Calculated properties

We ran RPBE on dimorphite (As4S3) (Pnma, #62) (remark: it relaxed far from the starting structure) and found that its heat of formation is -0.15 eV atom⁻¹.

In experiments on GaF3 (R-3c), the band gap is 9.8 eV. When GaF3 (R-3c) is calculated with r²SCANh, the calculated smallest direct band-gap energy E_g,dir is 7.50 eV.

When skutterudite RhSb3 (structure relaxed at the r²SCAN level) is calculated with HISS, the calculated electronic band gap is 0.34 eV.

Experiment gives Ba(IO3)2·H2O (C2/c) a volume of 14.91 Å³/atom (diffraction). We ran optB88-vdW on Ba(IO3)2·H2O (C2/c, #15) and found that its volume per atom is 14.9 Å3/atom.

Experiment gives WPbO4 (I41/a) a band gap of 4.7 eV (thermoluminescence and photocurrent). When scheelite-type WPbO4 is calculated with r²SCAN0, the calculated smallest direct band-gap energy E_g,dir is 5.63 eV.

In the lab, BaCO3 (Pnma) shows a = 6.434, b = 5.315, c = 8.904 Å (diffraction, on the paper's own axes). We ran rVV10 on aragonite-type BaCO3 and found that its cell parameter a is 6.377 Å, its lattice parameter b is 5.361 Å and its c-axis length is 8.970 Å.

Experiment gives TaYO4 (P2/c) a = 5.108 Å (powder XRD, on the paper's own axes). When M'-TaYO4 is calculated with LDA, the cell parameter a is 5.062 Å, the lattice parameter b is 5.348 Å, the c-axis length is 5.240 Å and the angle β between lattice vectors a and c is 96.60 degrees.

We ran r²SCANh on AlNb4C3 (P63/mmc, #194) and found that its incompressibility is 233 GPa.